wurtzite ZnSe (P63mc, hexagonal) was studied in DFT (PBE), where its calculated density equals 5.073 g/cm3, its mean nearest-neighbor separation equals 2.483 angstrom, its unit-cell edge length a equals 4.050 angstrom, its lattice constant c equals 6.652 angstrom and its ⟨d_NN⟩ (Se site, 4-fold coordination) equals 2.485 angstrom. When ZnSe (P63mc) is measured, the density is 5.26 g/cm³ (wurtzite, 300 K) and a = 4.003, c = 6.54 Å (wurtzite).
Within DFT (PBEsol), Cd2Zn3Se5 (R3m) is found to have a calculated density of 5.497 g/cm3, a mean nearest-neighbor separation of 2.479 angstrom, a unit-cell edge length a of 4.098 angstrom, a lattice constant c of 50.84 angstrom and a ⟨d_NN⟩ (Se site, 4-fold coordination) of 2.523 angstrom.
Within DFT (PBE), InBPAs (R3m, rhombohedral) (P = 2.5 GPa) is found to have a calculated density of 5.435 g/cm3, a mean nearest-neighbor separation of 2.151 angstrom, a shortest B–neighbor distance in the first coordination shell of 1.909 angstrom, a d_max from B to its first coordination shell of 2.102 angstrom and a relative volume variation of -9.656 %.
Within DFT (PBEsol), Pb3SnS4 (P4/mmm, tetragonal) is found to have a calculated density of 7.144 g/cm3, a mean nearest-neighbor separation of 2.913 angstrom, a unit-cell edge length a of 4.143 angstrom, a lattice constant c of 11.76 angstrom and a ⟨d_NN⟩ (S site, 6-fold coordination) of 2.933 angstrom.
CdZnNBr (R3m, rhombohedral) was studied in PBE+D3(BJ), where its calculated density equals 6.750 g/cm3, its mean nearest-neighbor separation equals 2.384 angstrom, its unit-cell edge length a equals 3.468 angstrom, its lattice constant c equals 19.26 angstrom and its ⟨d_NN⟩ (Cd site, 3-fold coordination) equals 2.452 angstrom.
ceria (CeO2) (Fm-3m, cubic) (-1% equibiaxial strain in (001)) was studied in DFT (PBEsol), where its calculated density equals 7.370 g/cm3, its mean nearest-neighbor separation equals 2.327 angstrom, its shortest O–neighbor distance in the first coordination shell equals 2.327 angstrom, its d_max from O to its first coordination shell equals 2.327 angstrom and its strain perpendicular to the (001) plane equals 0.634 %. In experiments on unstrained CeO2 (Fm-3m), the density is 7.13 g/cm³ (298 K).
Within r2SCAN meta-GGA, PbAl2B2O7 (R32, rhombohedral) is found to have a calculated density of 3.858 g/cm3, a mean nearest-neighbor separation of 1.551 angstrom, a unit-cell edge length a of 4.933 angstrom, a lattice constant c of 24.19 angstrom and a ⟨d_NN⟩ (Pb site, 6-fold coordination) of 2.591 angstrom.
Zr3Ta3C4 (P3m1) was studied in DFT (PBEsol), where its calculated density equals 10.17 g/cm3, its mean nearest-neighbor separation equals 2.202 angstrom, its unit-cell edge length a equals 3.198 angstrom, its lattice constant c equals 15.95 angstrom and its mean radius of the first coordination shell around the tantalum site equals 2.198 angstrom.
Within DFT (PBE), YMn2O4 (I41/a, tetragonal) (remark: not the ground state) is found to have a calculated density of 5.466 g/cm3, a mean nearest-neighbor separation of 1.978 angstrom, a unit-cell edge length a of 5.717 angstrom, a lattice constant c of 9.768 angstrom and a shortest interatomic distance involving Mn of 1.915 angstrom.
Within DFT (PBE), Ga5P3As2 (I-4m2, tetragonal) is found to have a calculated density of 4.473 g/cm3, a mean nearest-neighbor separation of 2.419 angstrom, a unit-cell edge length a of 3.963 angstrom, a lattice constant c of 27.96 angstrom and a ⟨d_NN⟩ (Ga site, 4-fold coordination) of 2.425 angstrom.
Within DFT (PBE), NaCl-type ScAs is found to have a calculated density of 4.831 g/cm3, a mean nearest-neighbor separation of 2.741 angstrom, a unit-cell edge length a of 5.483 angstrom and a ⟨d_NN⟩ (As site, 6-fold coordination) of 2.741 angstrom. Experiment gives it a = 5.464 Å (diffraction).
CeOTe (F-43m, cubic) was studied in DFT-LDA, where its calculated density equals 6.640 g/cm3, its mean nearest-neighbor separation equals 2.846 angstrom, its unit-cell edge length a equals 6.572 angstrom and its ⟨d_NN⟩ (Te site, 4-fold coordination) equals 2.846 angstrom.